Computed values

crystal, symmetry, theory, ΔH_f [eV per atom], experiment
LaPO4, P6222, r²SCAN, -3.26, "LaPO4 (P21/c): formation enthalpy -1994 kJ/mol (powder, 298 K, oxide melt solution calorimetry)"
W₂Co₅Al₃, I4/m, r²SCAN, -0.29, -
CeCuP, P6₃/mmc, r²SCAN, -1.08, -
TlBCl4, P-421c, r²SCAN, -1.17, -
nickel trialuminide, Pnma, GGA-PBE, -0.41, "formation enthalpy -36 kcal/mol (orthorhombic, 298 K)"
CsNaSiO3, Fmmm, r²SCAN, -2.39, -
NaLa₃SnS₇, P6₃, r²SCANh, -1.94, -
SrCa(O2)2, I-42d, HSE, -1.92, -
rhombohedral perovskite lanthanum chromite, -, r²SCAN, -3.19, "LaCrO3 (Pnma): formation enthalpy -1536 kJ/mol (298.15 K, from solid-state cell emf measured at 875-1175 K)"
CsMnF4, P-62m, r²SCAN+U, -2.94, -
B2TeO5, C2, r²SCAN, -1.95, -
Zr₂OSe₃, P3̄m1, r²SCAN+rVV10, -2.09, -
LaBi2, Pnma, r²SCAN+rVV10, -0.86, -
Cs₂Mn₂V₃O₁₁, Cm, r²SCAN+U, -2.27, -
RbThF5, Cmcm, r²SCAN, -4.03, -
K₂Fe₂O₃Se, C2, r²SCAN, -1.56, -